DFT results

Q: What does GFN1-xTB (tight binding) give for a nanosheet of NbSe₂?
A: The mean density of states in a window of roughly ±0.2 eV centred on E_F is 1.607 states/eV per atom and the average in-plane Young's modulus Y_2D is 4.84 N/m.

Task: estimate the SevenNet-l3i5 (machine-learned potential) result for L21 Zn₂AgAu (+2.4% biaxial strain in the (001) plane, other dimensions held) (remark: without LO-TO splitting).
Answer: top zone-centre optical mode 123 1/cm

Experiment gives WSe2 (2H, P63/mmc) at ambient pressure a smallest direct gap of 1.71 eV (77 K, A exciton transition energy, exciton binding not added).
Task: estimate the DFT (r2SCAN) result for 2H-WSe₂ (at 4 GPa).
Answer: theoretical direct band gap 1.723 eV

Task: estimate the rev-vdW-DF2 result for trigonal Sn₃S₄Se₂ in P3m1.
Answer: density ρ 4.918 g/cm^3, mean nearest-neighbor separation 2.635 angstrom, lattice parameter a 3.746 angstrom, unit cell dimension c 17.85 angstrom and average nearest-neighbor distance at the 6-coordinate Sn site 2.645 angstrom

Task: estimate the DFT (LDA) result for orthorhombic GaIn in Aem2 (+2.4% uniaxial strain along [001]).
Answer: mean density of states in a window of roughly ±0.2 eV centred on E_F 0.211 states/eV per atom, strain energy 2.451 meV/atom and σ_uniaxial (tensile > 0) 1.495 GPa

Q: What does DFT (LDA) give for triclinic Hf₄SO₇ in P1 (+1% uniaxial strain along [010])?
A: The maximum distance from Hf to its first-shell neighbors is 2.424 angstrom and the average strain perpendicular to the loading direction is -0.333 %.

Q: What does PET-OMat-S (machine-learned potential) give for frohbergite (FeTe₂) (-3% uniaxial strain along [010], other dimensions held)?
A: The lowest q = 0 optical phonon frequency ν_opt (minus sign if imaginary) is 103.2 1/cm.

Q: What does MACE-MPA-0 (machine-learned potential) give for cubic LiCNi₃ in Pm3̄m?
A: The bulk modulus B_0 is 167 GPa.

Task: estimate the DFT (LDA) result for RuRhCo2 in P3m1 (-0.75% biaxial strain in the (0001) plane).
Answer: mean density of states in a window of roughly ±0.2 eV centred on E_F 1.074 states/eV per atom, avg. Fermi velocity v_F 3.661 10⁵ m/s, spin polarization ratio near the Fermi energy 1.34 %, maximum spin magnetic moment on a single atom 1.464 Bohr magnetons, strain energy 2.769 meV/atom and average in-plane stress (tensile positive) -5.372 GPa

Q: What does DFT-PBEsol give for hexagonal ZnBeS₂ in P6̄m2?
A: The directional harmonic mean hole mass ⟨1/m_h*⟩⁻¹ is 0.531 mₑ.

Q: What does GLLB-SC give for monoclinic HfO₂ in P2₁/c (remark: doubtful)?
A: The directional harmonic mean hole mass ⟨1/m_h*⟩⁻¹ is 4.054 mₑ.

Task: estimate the AM05 result for orthorhombic ZrAg₂BaTe₄ in Cmm2 (+1% uniaxial strain along [010], other dimensions held).
Answer: electron effective mass m* 0.53 mₑ

Q: What does DFT-PBE give for cubic SnPdRhRe in F4̄3m (at 15 GPa)?
A: The mean density of states in a window of roughly ±0.2 eV centred on E_F is 1.113 states/eV per atom and the avg. Fermi velocity v_F is 2.501 10⁵ m/s.

Task: estimate the DFT (LDA) result for MnNi2Sb in P42/mmc (remark: not the ground state).
Answer: density ρ 9.121 g/cm^3, mean nearest-neighbor separation 2.514 angstrom, lattice parameter a 6.067 angstrom and unit cell dimension c 5.818 angstrom

Q: What does DFT-PBEsol give for rhombohedral Ir₄SiGe₃ in R3?
A: The lowest q = 0 optical phonon frequency ν_opt (minus sign if imaginary) is 89.62 1/cm.

Task: estimate the vdW-DF-cx result for rhombohedral RuBiO₃ in R3c (-3.6% biaxial strain in the (0001) plane, other dimensions held).
Answer: mean density of states in a window of roughly ±0.2 eV centred on E_F 0.603 states/eV per atom

Q: What does rigid-ion Morse (force field) give for rhombohedral ZnMg₃Si₂O₈ in R3̄m?
A: The elastic modulus C44 is 95.85 GPa, the Poisson's ratio (Hill) is 0.271, the v_L (polycrystal) is 8.957 km s⁻¹, the transverse sound velocity v_t of the polycrystalline aggregate is 5.024 km s⁻¹ and the elastic Debye temperature θ_D is 783.2 K.

Task: estimate the DFT (r2SCAN) result for stannite-type SnCoCu₂Se₄ (+2.4% biaxial strain in the (110) plane, other dimensions held).
Answer: mean density of states in a window of roughly ±0.2 eV centred on E_F 0.178 states/eV per atom, spin polarization ratio near the Fermi energy 1.61 % and maximum spin magnetic moment on a single atom 2.259 Bohr magnetons

Task: estimate the r2SCAN+rVV10 result for trigonal Ga₄TeSeS₂ in P3m1 (remark: doubtful: it includes the strain energy of another functional's geometry).
Answer: E_f -0.62 eV/atom

Experimentally, InGaP2 (alloy, F-43m) has a highest zone-centre phonon of 372 cm⁻¹ (infrared transmission).
Task: estimate the DFT-PBEsol result for CuAu-ordered InGaP₂ (remark: without LO-TO splitting).
Answer: top zone-centre optical mode 337 1/cm

Q: What does LDA+SOC give for trigonal CdMgS₂ in P3m1 (on the lattice of MgCdSe2)?
A: The theoretical band gap is 1.21 eV.

Q: What does rSCAN give for NbW2Mo2 in Fmm2?
A: The mean density of states in a window of roughly ±0.2 eV centred on E_F is 0.448 states/eV per atom.

Q: What does DFT-PBEsol give for GeZrO4 in Cmmm (+2% uniaxial strain along [010], other dimensions held)?
A: The static dielectric constant is 28.8.

Q: What does DFT-PBE give for tetragonal V₂CP in P4/mmm?
A: The E_f is -0.14 eV/atom.

Q: What does DFT-PBEsol give for rhombohedral Mo₂WNb₂ in R3̄m (-1% biaxial strain in the (0001) plane)?
A: The average volume per atom is 16.0 Å³/atom.

Q: What does DFT-PBEsol give for wurtzite ZnTe in P63mc?
A: The elastic modulus C33 is 98.70 GPa and the elastic modulus C44 is 19.54 GPa.

As measured, InS (Pnnm) has a volume of 23.29 Å³/atom (diffraction).
Task: estimate the MACE-MPA-0 (machine-learned potential) result for InS in Pnnm (started as P21/c) (remark: doubtful: it relaxed to a cell whose proportions differ from the given one's by over 8%).
Answer: average volume per atom 24.9 Å³/atom

Q: What does DFT (r2SCAN) give for PbZnTe2 in P-4m2?
A: The electron effective mass m* is 0.24 mₑ.

In experiments on LuH2 (Fm-3m), the volume is 10.62 Å³/atom (diffraction).
Task: estimate the DFT (LDA) result for fluorite-type LuH₂ in Fm3̄m.
Answer: average volume per atom 9.9 Å³/atom

Q: What does DFT-PBE give for tetragonal AlScN₂ in P4/mmm?
A: The lattice parameter a is 3.063 angstrom, the unit cell dimension c is 4.352 angstrom, the density ρ is 4.066 g/cm^3, the mean nearest-neighbor separation is 2.166 angstrom, the shortest Sc nearest-neighbour distance is 2.166 angstrom and the maximum distance from Sc to its first-shell neighbors is 2.176 angstrom.

Task: estimate the HSE03 result for a nanosheet of FeMgClBr₃.
Answer: maximum spin magnetic moment on a single atom 3.619 Bohr magnetons

Task: estimate the PW91+SOC result for ZrNi4As2 in P42/mnm (+2% biaxial strain in the (001) plane).
Answer: mean density of states in a window of roughly ±0.4 eV centred on E_F 0.754 states/eV per atom